Computed values

AlPtNb in Cmcm, (130) facet
functional: r2SCAN meta-GGA
γ_surf: 2.1 J m⁻²

Zr6In2P3S6 in R32
functional: r2SCAN meta-GGA
mass per unit volume: 4.61 g/cm3
energy above the lowest-energy combination of other phases: 67 meV per atom
E_coh per atom: 5.36 eV per atom
DOS(EF): 0.20 per eV per atom

V4BaC4 in P-42m
functional: r2SCAN meta-GGA
mass per unit volume: 5.02 g/cm3
energy above the lowest-energy combination of other phases: 226 meV per atom
E_coh per atom: 6.01 eV per atom
DOS(EF): 0.31 per eV per atom

MgCu12Bi11GdSr11S36 in Pm
functional: r2SCAN meta-GGA
mean atomic volume: 22 Å³ per atom

YSi3 in Cmcm
functional: r2SCAN+rVV10
mass per unit volume: 3.80 g/cm3
E_coh per atom: 5.07 eV per atom
DOS(EF): 0.302 per eV per atom

spinel zinc silicate
functional: HSE06 hybrid DFT
theoretical bandgap: 4.6 eV
measured: Zn2SiO4 (willemite, R-3): band gap = 5.4 eV

π-samarium borate in C2/c
functional: r2SCAN meta-GGA
mean atomic volume: 12 Å³ per atom
measured: SmBO3 (P1): volume = 11.80 Å³/atom (diffraction)

Ni2Te in R3m
functional: r2SCAN meta-GGA
enthalpy of formation: 0.0 eV per atom

TaKSe2 in P6_3/mmc
functional: DD-r2SCANH with spin-orbit coupling
DD-r2SCANH minimum direct gap minus fundamental gap: 0.08 eV

ThZrO4 in P21
functional: HSEsol
theoretical bandgap: 5.7 eV

BiMgCa in I4/mmm
functional: r2SCAN+rVV10
mass per unit volume: 5.43 g/cm3
energy above the lowest-energy combination of other phases: 22 meV per atom
E_coh per atom: 2.92 eV per atom
DOS(EF): 0.19 per eV per atom

Ir6Ba3CsO19 in R3
functional: r2SCAN meta-GGA
mass per unit volume: 7.80 g/cm3
energy above the lowest-energy combination of other phases: 29 meV per atom
E_coh per atom: 4.99 eV per atom
DOS(EF): 0.23 per eV per atom

TaZnLaSrO6 in P2_1
functional: HSEsol
enthalpy of formation: -3.0 eV per atom

Be4Mg3Te7 in P2_1
functional: r2SCAN meta-GGA
enthalpy of formation: -0.7 eV per atom

Al2InF9 in P321
functional: r2SCAN meta-GGA
elongation of the equilibrium crystal shape: 1.05
particle flatness (Wulff model): 1
largest {hkl} Wulff area fraction: 28 %
mean surface energy of the equilibrium morphology: 0.94 J m⁻²
5 nm particle formation energy: -3.397 eV per atom
Wulff crystal sphericity: 0.97

zinc-blende beryllium selenide
functional: r2SCAN+rVV10
modulus of elasticity in shear: 57 GPa
Young modulus: 139 GPa